First-principles data

We ran MACE-MPA-0 (machine-learned potential) on titanium nitride (fixed HfN cell) and found that its compression modulus is 118 GPa. Measurements on unstrained TiN (rock-salt, Fm-3m) find a bulk modulus of 318 GPa.
When a sheet of C (+1.2% biaxial strain in its plane) is calculated with AIREBO (force field) (remark: without LO-TO splitting), the highest optical phonon frequency at Γ is 1662 1/cm.
When TiMoS3Se (P3m1) (+0.75% biaxial strain in the (0001) plane) is calculated with rev-vdW-DF2, the mean atomic volume is 19.2 Å^3/atom.
When R8 Si (R-3) is calculated with CHGNet 0.3.0 (machine-learned potential), the Voigt–Reuss–Hill shear modulus is 11.66 GPa, the Hill Young's modulus E_H is 31.30 GPa, the energy difference ΔE relative to the diamond-type (A4) structure is 155.6 meV per atom, the Poisson's ratio from the Hill-averaged bulk and shear moduli is 0.342, the empirically predicted hardness H_V is 1.761 GPa and the polycrystalline longitudinal sound velocity is 4.391 km/s. Experiment gives Si (Fd-3m) a shear modulus of 64.1 GPa and a Young's modulus of 160 GPa (298 K). Experiment gives Si (diamond structure, Fd-3m) a longitudinal speed of sound of 8433 m/s. Experiment gives Si (diamond, Fd-3m) a Knoop hardness of 1150 kgf/mm² (300 K). Experiment gives Si (phase not stated) a Poisson's ratio of 0.22 (isotropic average).
When CaCoNiP2 (I-4m2) is calculated with AM05, the N(E) within ~0.2 eV of E_F is 0.752 states/eV per atom, the spin polarisation in the vicinity of the Fermi level is -22.24 % and the largest local magnetic moment (spin contribution) is 0.389 μB.
We ran GGA-PBEsol on IMgPZn (P3m1) and found that its ΔH_f is -0.45 eV/atom.
We ran GGA-PBE on Hf2O8TaTi (P2/m) and found that its mean atomic volume is 12.1 Å^3/atom.
When WP2 (C2/m) is calculated with GGA-PBEsol, the cell parameter a is 8.461 Å, the unit-cell parameter b is 3.149 Å, the lattice constant c is 7.453 Å, the crystal density is 9.420 g/cm3, the ⟨d_NN⟩ is 2.378 Å and the lattice angle β of the conventional cell is 119.2 deg. In experiments on WP2 (C2/m), a = 8.49, b = 3.162, c = 7.456 Å (alpha, monoclinic OsGe2-type, single crystal, single-crystal X-ray diffraction, on the paper's own axes) and the density is 9.3 g/cm³ (α).